Calculated properties

| formula | space group | theory | V/N [A^3/atom] | lab value |
|---|---|---|---|---|
| PbBaTi2O6 | P4/mmm | MACE-MPA-0 (machine-learned potential) | 12.8 | - |
| alpha-quartz SiO2 | P3121 | DFT-PBEsol | 12.9 | volume = 12.54 Å³/atom (diffraction) |
| face-centered cubic Co | - | DFT-PBE | 10.9 | volume = 11.17 Å³/atom (diffraction) |
| Ge$_{3}$C | P3m1, #156 | PET-OMat-S (machine-learned potential) | 17.6 | - |
| ordered In$_{0.5}$Ga$_{0.5}$Se | R3m, #160 | PET-MAD-S 1.6+D3(BJ) (machine-learned potential) | 26.7 | - |
| sodium niobium chloride NaNbCl$_{6}$ | P2$_{1}$/c, #14 | r2SCAN+D3(BJ) | 25.3 | volume = 26.04 Å³/atom (diffraction) |
| MgCd2HgSe4 | Cm | AM05 | 28.8 | - |
| SrHg intermetallic | Pm$\bar{3}$m, #221 | MACE-MPA-0 (machine-learned potential) | 32.8 | volume = 30.16 Å³/atom (diffraction) |
| Cu | - | EAM (force field) | 11.8 | volume = 11.79 Å³/atom (293 K, diffraction) |
| Ga$_{2}$NAs | P3m1, #156 | DFT-PBE | 17.4 | - |
| ordered Bi$_{2}$Se$_{0.5}$S$_{2.5}$ | Pm, #6 | PBE+D3(BJ) | 26.0 | - |
| KSbSe$_{2}$ | P2/c, #13 | PET-OMat-S+D3(BJ) (machine-learned potential) | 31.4 | KSbSe2 (P-1): volume = 30.48 Å³/atom (diffraction) |
| AlGa5PAs2Sb3 | Pm | DFT (LDA) | 24.5 | - |
| mercury aluminum selenide HgAl$_{2}$Se$_{4}$ | C2, #5 | PW91 | 26.9 | HgAl2Se4 (I-4): volume = 24.99 Å³/atom (diffraction) |
| double perovskite ScNaCs$_{2}$F$_{6}$ | - | DFT-PBEsol | 17.0 | - |
| lithium strontium rhenium oxide LiSr$_{2}$ReO$_{6}$ | I4/m, #87 | MACE-MPA-0 (machine-learned potential) | 12.6 | - |